DFT results

TaVC2 [R-3m] / DFT (PBEsol) / atomic volume: 9.9 Å^3/atom
WMo₂VSeO₇ [No. 8] / DFT (LDA) / atomic volume: 12.1 Å^3/atom
TiW₃Co₈ [No. 115] / DFT (PBEsol) / atomic volume: 11.7 Å^3/atom
antimony [No. 221] / DFT (LDA) / atomic volume: 28.5 Å^3/atom [observed: volume 31.55 Å³/atom (diffraction)]
In₄TeSeS₂ [No. 156] / DFT (LDA) / atomic volume: 27.4 Å^3/atom
HfZr₃Se₈ [No. 115], at 1 GPa / GFN1-xTB (tight binding) / atomic volume: 23.8 Å^3/atom
ZrNiAl [P-62m] / DFT (PBEsol) / atomic volume: 15.6 Å^3/atom
Mg₈SSe₄Te₃ [No. 156] / DFT (PBE) / atomic volume: 29.0 Å^3/atom
Co5Pd3Pb2Ge2 [Pmm2], at 4.5 GPa / DFT (PBE) / atomic volume: 14.3 Å^3/atom
tantalum [No. 225] / DFT (PBEsol) / atomic volume: 18.2 Å^3/atom [observed: Ta (P-421m): volume 18.41 Å³/atom (diffraction)]
Cd₂Ag₃In₃ [No. 187] / DFT (PBE) / atomic volume: 21.9 Å^3/atom
WMo3Te8 [Pm] / PBE+D3(BJ) / atomic volume: 24.4 Å^3/atom
In₃PAs₂ [No. 156] / DFT (PBE) / atomic volume: 29.0 Å^3/atom
alpha-cristobalite silica [No. 92], +1.2% biaxial strain in the (001) plane / DFT (PBEsol) / atomic volume: 15.4 Å^3/atom [observed: unstrained SiO2 (P41212): volume 14.11 Å³/atom (10 K, diffraction)]
CaMg₂Bi₂ [No. 164], -0.5% biaxial strain in the (0001) plane / DFT (r2SCAN) / atomic volume: 29.9 Å^3/atom [observed: unstrained CaMg2Bi2 (P-3m1): volume 29.57 Å³/atom (173 K, diffraction)]
Zr₂NbN₃ [No. 12] / DFT (PBE) / atomic volume: 11.7 Å^3/atom